formula & space group & system & experimental value & theory & result \\
\hline
Fe$_2$CoNi & #10 & - & - & PBE & ΔH$_f$ 0.01 eV/atom \\
W$_2$MoGeSi$_5$ & #42 & +0.8% (001) biaxial strain & - & PET-OMAD-S (machine-learned potential) & strain energy per atom 2.267 meV per atom; ⟨σ$_∥$⟩ (tension positive) 3.407 GPa \\
CoPd$_2$NiGe$_4$ & #6 & +1% (001) biaxial strain & - & PBEsol & maximum distance from Co to its first-shell neighbors 2.952 Å; out-of-plane strain ε$_⊥$ for the (001) orientation -1.112 % \\
In$_4$As$_3$N & #215 & - & - & MACE-MPA-0 (machine-learned potential) & incompressibility 60 GPa \\
Ca$_2$TiTaO$_6$ & #87 & - & - & MACE-MPA-0 (machine-learned potential) & cell volume per atom 12.2 Å3/atom \\
In$_3$GaAlN$_5$ & #8 & - & - & MACE-MPA-0 (machine-learned potential) & VRH shear modulus G 76.05 GPa; Hill-averaged Young's modulus 197.2 GPa; VRH Poisson's ratio 0.296; longitudinal wave velocity of the polycrystalline aggregate 6.138 km/s; isotropic aggregate V$_S$ 3.303 km/s; Debye temperature from elastic constants 477.2 K \\
Ti$_3$Nb$_3$Al$_2$C$_4$ & #156 & - & - & PBEsol & cell volume per atom 12.7 Å3/atom \\
BaPbHf2O6 & Pmm2 & - & - & PBE0@PBE & calculated VBM–CBM gap 5.56 eV \\
cadmium(II) sulfide & #186 & ε$_{biax}$ = +1.5% in the (10-10) plane, all other strains zero & unstrained CdS (sphalerite, F-43m): band gap 2.42 eV (298 K) & PBEsol & calculated smallest direct gap 0.927 eV \\
La2MnFeO6 & P4/mmm & at 5 GPa & - & PBEsol & cell volume per atom 10.9 Å3/atom \\
GdCuAl$_3$ & #107 & - & - & PBEsol & electronic density of states near the Fermi level (within about 0.2 eV) 0.277 states/eV per atom; spin polarisation of the electronic states near the Fermi level -15.59 %; largest single-site spin moment (m$_{max}$) 6.821 Bohr magnetons \\
rubidium iodide & #221 & at the lattice parameters of KI & unstrained RbI (NaCl structure, Fm-3m): band gap 6.3 eV & PBEsol & calculated smallest direct gap 3.879 eV \\
B20 CoGe & P213 & - & a = 4.637 Å (cubic B20 (FeSi type), powder, earlier published value); CoGe (Ni3Sn4 type, C2/m): density 8.24 g/cm³ (pycnometric) & PBE & lattice constant a 4.631 Å; D$_{calc}$ 8.801 g/cm^3; nearest-neighbor distance averaged over all atoms 2.378 Å; d$_{min}$(Ge–first shell) 2.378 Å; maximum distance from Ge to its first-shell neighbors 2.874 Å \\
Zn$_4$Te$_3$O & #215 & - & - & SevenNet-l3i5 (machine-learned potential) & cell volume per atom 24.7 Å3/atom \\
Bi3SbTe6 & - & sheet, +1.6% biaxial strain in its plane & - & HSE06@PBE & valence band maximum below the vacuum level 5.59 eV \\
TaNb$_3$C$_4$ & #12 & under an applied pressure of 4.5 GPa & - & revTPSS & electronic density of states near the Fermi level (within about 0.2 eV) 0.353 states/eV per atom \\